We ran MACE-MPA-0 (machine-learned potential) on cubic GdPd3 (Pm-3m) and found that its volume is 18 Å³ per atom. In experiments on GdPd3 (Pm-3m), the volume is 16.98 Å³/atom (diffraction).